V5Au (Cmmm, orthorhombic) by PBEsol -> bulk modulus 203 GPa
Bi2Te2S (C2/m) by SCAN+rVV10 -> volume 31.5 Å³/atom; vs expt.: Bi2Te2S (R-3m): volume = 32.48 Å³/atom (diffraction)
BaMnZnF6 (P312, trigonal), neutral F vacancy defect, 27-atom cell by r2SCAN -> largest shift of a host atom 0.399 Å
Heusler TiCu2Al, Zr substituting for Ti, 1 in 8 by HSE06 -> density of states within about 0.4 eV of the Fermi level 0.325 states/eV per atom
9R-BaRuO3 (R-3m), Nb substituting for Ru (site 1 of 2), 1 in 6 by rev-vdW-DF2 -> density of states within about 0.4 eV of the Fermi level 0.522 states/eV per atom
Ba6Pt2Au (P-31m, trigonal) by r2SCAN+rVV10+SOC (remark: doubtful: it includes the strain energy of another functional's geometry) -> formation energy -0.59 eV/atom
Mn2GeBr6 (C2/m), sheet, 1 layer by r2SCAN+SOC -> net magnetic moment 1.11 μB/atom
Hf3Zr2V3N8 (R3m, rhombohedral) by r2SCAN (remark: doubtful: the cell's symmetry or starting geometry may have kept it from a lower structure) -> density of states within about 0.4 eV of the Fermi level 0.516 states/eV per atom
Sr4PtPd5P6 (Immm, orthorhombic) by r2SCAN -> lattice constant a 4.196 Å, lattice constant b 4.229 Å, lattice constant c 34.37 Å
Cu2Pd8Pt (C2/m) by AM05 -> calculated band gap 0.00 eV
Sr2Pd (Pnma, orthorhombic), (001) slab, 14.5 Å film by LDA (remark: doubtful: it includes the strain energy of another functional's geometry) -> surface energy 0.79 J/m2
BeCdZnTe3 (P3m1, trigonal), (11-20) slab, 4.3 Å film by WC (remark: doubtful: it includes the strain energy of another functional's geometry) -> surface energy 0.23 J/m2
Cs2PdTeSe (Pmc21, orthorhombic) by r2SCAN -> mean electron effective mass 0.75 m_e
Rb2ThAg2Se4 (C2/m), neutral Se-on-Ag antisite, 27-atom cell by PBEsol -> calculated widest gap near the Fermi level 1.208 eV, calculated gap between filled and empty levels 0.000 eV
Mg9Si5 (P63/m), Ni substituting for Mg (11-fold site), 1 in 18 by HSE03 -> density of states within about 0.4 eV of the Fermi level 0.196 states/eV per atom
HgZn3SeTe3 (Amm2), neutral Te vacancy (next to 1 Hg and 3 Zn), 32-atom cell by r2SCAN -> mean outward shift of the defect site's first shell of neighbours -0.217 Å, largest shift of a host atom 1.991 Å
TaZn3 (P63/mmc), (10-11) surface, 9.4 Å film by r2SCAN -> work function 4.39 eV
Cs2SnBr4I2 (I4/mmm, tetragonal), (100) slab, 11.9 Å film by HISS -> calculated smallest direct gap 2.552 eV; vs expt.: Cs2SnBr4I2 (alloy, Fm-3m): optical gap = 1.63 eV (film, UV-vis-NIR absorption edge)
AcAt3 (P63/m) by HSE06 -> calculated band gap 3.23 eV
MgHfBi (P4/nmm, tetragonal), (100) slab, 6.5 Å film by vdW-DF3-opt1 (remark: doubtful: it includes the strain energy of another functional's geometry) -> surface energy 1.21 J/m2
Bi2Se2Te (R3m, rhombohedral) by TASK -> hole mass (harmonic mean over directions) 0.329 m_e
V5B2C (I4/mcm, tetragonal), neutral B vacancy defect, 32-atom cell, from the pure elements by PBEsol -> formation energy 3.32 eV
La5Cu4Zn (P4/mmm, tetragonal), (101) slab, 10.6 Å film by r2SCAN -> calculated band gap 0.00 eV
Ir4Co (I4/m, tetragonal), (110) slab, 8.4 Å film by HSE06 (remark: doubtful) -> work function 5.15 eV
β-BeO, H substituting for O, 1 in 32 by r2SCAN -> calculated widest gap near the Fermi level 5.378 eV, calculated gap between filled and empty levels 1.990 eV; vs expt.: undoped BeO (P63mc): band gap = 10.6 eV
Sc5Ru4Ga (P4/mmm, tetragonal) by vdW-DF2 (remark: doubtful: it includes the strain energy of another functional's geometry) -> formation energy -0.63 eV/atom
CuInGeO4 (Cc, monoclinic), Cr substituting for Ge, 1 in 4 by PBEsol+DMFT -> largest lasting moment of a d shell in the paramagnet 2.015 μB, largest instantaneous moment of a d shell 2.362 μB
CdCl2 (R-3m, rhombohedral), two-dimensional crystal, 5 layers by r2SCAN+D3(BJ) -> calculated band gap 4.25 eV; vs expt.: bulk CdCl2 (R-3m): band gap = 6.4 eV (single crystal, near-normal-incidence reflectance)
MgCoNi2C (P4/mmm, tetragonal) by HSE06 -> density of states within about 0.4 eV of the Fermi level 0.348 states/eV per atom
LaAu3Al3, (100)-oriented slab, about 9 Å thick (on the ordered crystal's own axes) by HSE06 -> density of states within about 0.2 eV of the Fermi level 0.355 states/eV per atom
IrAuSn4 (P4/mmm, tetragonal), (101) slab, 11.3 Å film by HISS -> work function 4.38 eV
Hf3S4SeTe (Cm), sheet, 1 layer by vdW-DF3-opt2 (remark: doubtful) -> electron affinity 5.15 eV